{"compound": "ordered AlSe₀.₅S₀.₅", "space_group": "P2/m, monoclinic", "method": "r2SCAN meta-GGA", "mean electron effective mass [m_e]": 1.17}
{"compound": "Fe₂Al₃", "space_group": "P3̄m1, trigonal", "method": "MACE-MPA-0 (machine-learned potential)", "remark": "not the ground state", "volume [Å³/atom]": 14}
{"compound": "Hf₂Ta₇C₆", "space_group": "P1, triclinic", "method": "HSE06 hybrid DFT", "calculated band gap [eV]": 0.0}
{"compound": "FeAu", "space_group": "R3̄m, rhombohedral", "system": "spin polarisation off", "method": "OFR2", "density of states within about 0.4 eV of the Fermi level [states/eV per atom]": 2.078, "energy relative to the ferromagnetic start [meV per Fe atom]": 929.6}
{"compound": "PbHfS₃", "space_group": "R3c, rhombohedral", "method": "DFT-LDA", "hole mass (harmonic mean over directions) [m_e]": 0.587}
{"compound": "ordered Mg₀.₂₅Cd₀.₇₅S₀.₂₅Te₀.₇₅", "space_group": "P3m1, trigonal", "method": "PET-OMat-S (machine-learned potential)", "volume [Å³/atom]": 33}
{"compound": "Nb₄Al", "space_group": "Fmmm, orthorhombic", "system": "+1.5% [001] uniaxial strain", "method": "r2SCAN+rVV10", "density of states within about 0.2 eV of the Fermi level [states/eV per atom]": 0.911}
{"compound": "Mo6InSi", "space_group": "P4/mmm", "method": "PET-OMAD-S (machine-learned potential)", "elastic constant C44 [GPa]": 92.15, "Poisson's ratio (Hill average)": 0.407, "longitudinal speed of sound in a polycrystal [km/s]": 5.370, "transverse speed of sound in a polycrystal [km/s]": 2.128, "elastic Debye temperature [K]": 288.5}
{"compound": "MgSnP2O8", "space_group": "C2/m", "method": "MS-B86bl", "remark": "doubtful", "hole mass (harmonic mean over directions) [m_e]": 2.049}
{"compound": "Ag2S3", "space_group": "R-3m", "system": "at 7.5 GPa", "method": "r2SCAN+D3(BJ)", "lattice constant a [Å]": 3.579, "lattice constant c [Å]": 22.16, "density [g/cm³]": 6.319, "mean distance to the nearest neighbour [Å]": 2.506, "shortest distance from Ag to its first shell of neighbours [Å]": 2.492, "longest distance from Ag to its first shell of neighbours [Å]": 2.561}
{"compound": "theta-aluminum(III) oxide", "method": "DD-r2SCANH", "calculated smallest direct gap [eV]": 8.769, "experimental value": "Al2O3 (sapphire, R-3c): band gap = 8.86 eV (perpendicular orientation)"}
{"compound": "cubic titanium(IV) carbide", "system": "-1% [110] uniaxial strain", "method": "DFT (PBEsol)", "volume [Å³/atom]": 10, "experimental value": "unstrained TiC (Fm-3m): volume = 10.13 Å³/atom (diffraction)"}
{"compound": "Ni₂AgCuIn₂", "space_group": "P6̄m2, hexagonal", "method": "PET-OMat-S (machine-learned potential)", "formation energy [eV/atom]": 0.1}
{"compound": "SnSbO4", "space_group": "I-4m2", "method": "optB88-vdW", "volume [Å³/atom]": 16}
{"compound": "IrPdSi₂", "space_group": "Pmc2₁, orthorhombic", "method": "LAK", "formation energy [eV/atom]": -0.6}
{"compound": "copper indium ditelluride", "space_group": "R3m, rhombohedral", "method": "r2SCAN meta-GGA", "bulk modulus [GPa]": 47, "experimental value": "CuInTe2 (chalcopyrite, I-42d): bulk modulus = 45.4 GPa"}
{"compound": "RbKGeF₆", "space_group": "P312, trigonal", "method": "DFT (PBEsol)", "formation energy [eV/atom]": -2.8}
{"compound": "W3ReMn8", "space_group": "P3m1", "method": "r2SCAN meta-GGA", "formation energy [eV/atom]": 0.2}
{"compound": "Cs₂PdH₆", "space_group": "Fm3̄m, cubic", "method": "SOGGA", "mean electron effective mass [m_e]": 1.04}
{"compound": "Ga2AlAs2Bi", "space_group": "P3m1", "system": "on the lattice of Ga2AlAs2Sb", "method": "r2SCAN meta-GGA", "elastic constant C44 [GPa]": 27.89, "Poisson's ratio (Hill average)": 0.278, "longitudinal speed of sound in a polycrystal [km/s]": 4.467, "transverse speed of sound in a polycrystal [km/s]": 2.478, "elastic Debye temperature [K]": 281.4}
{"compound": "Cu2GeSe3", "space_group": "Cc", "system": "-0.5% uniaxial strain along [100]", "method": "DFT (PBEsol)", "longest distance from Se to its first shell of neighbours [Å]": 2.506, "mean transverse strain [%]": 0.153}
{"compound": "InGaAl₅Sb₇", "space_group": "R3m, rhombohedral", "method": "HSE06 hybrid DFT", "volume [Å³/atom]": 30}
{"compound": "ordered Ti₀.₂₅Zr₀.₇₅Se₁.₅Te₀.₅", "space_group": "P3m1, trigonal", "system": "at p = 4.5 GPa", "method": "HSE06 hybrid DFT", "calculated band gap [eV]": 0.0}
{"compound": "Nb₃TeSe₅", "space_group": "Cm, monoclinic", "method": "BEEF-vdW", "remark": "doubtful: it includes the strain energy of another functional's geometry", "formation energy [eV/atom]": -0.7}